(001)-oriented RuGa2 surface (space group Fddd), 13.0 Å film by HSE06 (remark: doubtful) → work function Φ 4.27 eV
(100)-oriented PrSn2 surface (space group Cmmm), 4.5 Å film by PBEsol → average DOS within approximately ±0.2 eV of the Fermi level 2.646 states/eV per atom, near-EF spin polarization 83.57 %, largest local magnetic moment (spin contribution) 2.455 μB
Rb2CuTaSe4 (space group Fddd), (010) surface, 6.9 Å film by r2SCAN → conduction band minimum below the vacuum level 2.29 eV
NbWMoCo5 (space group Amm2) by PBEsol → unit-cell edge length a 4.172 angstrom, unit-cell edge length b 5.190 angstrom, unit cell dimension c 8.982 angstrom
Ru4CoAu4 (space group I4/mmm) by PBEsol → volume 14.7 Å3/atom
B20 NiSi (space group P213), Co substituting for Ni, 6.25% Co by r2SCAN → unit-cell edge length a 4.456 angstrom, ⟨dNN⟩ (dopant site, 7-fold coordination) 2.360 angstrom, ΔV_atom/V_atom -0.577 %
Sr4Ti3O10 (space group I4/mmm), Zr substituting for Sr (9-fold site), 12.5% Zr by HSE06 (remark: doubtful: the moment doesn't fit the electron count, so bands are partly filled on this k-mesh) → computed maximum bandgap in the neighbourhood of the Fermi energy 3.018 eV, computed electronic gap between occupied and empty levels 0.000 eV, net spin magnetisation per cell 1 μB, largest local magnetic moment (spin contribution) 0.395 μB [observed: Sr4Ti3O10 (I4/mmm): band gap = 3.39 eV (film, 49.3 nm, in the basal plane, ellipsometry and reflectivity)]
Mg4Au2Zn (space group R-3m), Sn_{Zn} defect, 1 in 7 by r2SCAN → average DOS within approximately ±0.4 eV of the Fermi level 0.288 states/eV per atom
(101)-oriented BaIn2Te4 surface (space group P4/nbm), 5.4 Å film by r2SCAN → conduction band minimum below the vacuum level 3.46 eV
KNaMnH6 (space group F-43m) by vdW-DF-cx+SOC → largest local magnetic moment (spin contribution) 3.044 μB, maximum magnitude of the site-projected orbital moment 0.001 μB
(010)-oriented Ca2AuGa surface (space group Amm2), 6.1 Å film by LDA → work function Φ 3.35 eV
Au6AgBi5In4 (space group Fmmm) by HSE06 → average DOS within approximately ±0.4 eV of the Fermi level 0.321 states/eV per atom